First-principles data

formula	space group	case	observed	theory	theoretical E$_{g}$ [eV]
AlAgSc	P$\bar{6}$m2	-	-	vdW-DF3-opt1	0.00
Ni$_{2}$YGeSb	I4mm	-	-	HSE06	0.00
CdHgC$_{4}$N$_{4}$S$_{4}$	I$\bar{4}$	-1.5% [100] uniaxial strain	unstrained CdHgC4N4S4 (I-4): band gap = 3.27 eV	HSE06	3.63
PbK$_{2}$GeBr$_{6}$	R3	P = 3 GPa	-	HSE06	2.52
Mg2Co3Ga	R-3m	+2% biaxial strain in the (0001) plane, other dimensions held	-	HSE06	0.00
TlLi$_{2}$AsI$_{6}$	R$\bar{3}$	-1% [0001] uniaxial strain	-	GW (G0W0@PBE)	2.85
Ge5C3	R3m	-	-	mBEEF	0.00
K2CuF2Br2	C2/m	-	-	GW (G0W0@r2SCAN)	3.62
GaInCu$_{2}$	P4/mmm	with the lattice vectors of Ir$_{2}$InGa	-	LDA	0.00
SnSi$_{9}$	I$\bar{4}$	-	-	GFN1-xTB (tight binding)	0.43
Bi$_{4}$InTl$_{3}$Ba$_{4}$	Cm	-	-	r2SCAN	0.86
Sc$_{2}$Ca$_{2}$O$_{5}$	C2/m	-	-	r2SCAN+D3(BJ)	3.89
AlAg$_{2}$Au$_{2}$	I4/mmm	-	-	HSE06	0.00
perovskite KZnF3	Pm-3m	+3% biaxial strain in the (001) plane	-	r2SCAN	4.35
ZnCaBaTe$_{3}$	Cmcm	-	-	HISS	2.35
Ac$_{3}$KCs$_{2}$Te$_{6}$	C2/m	-	-	TASK	3.32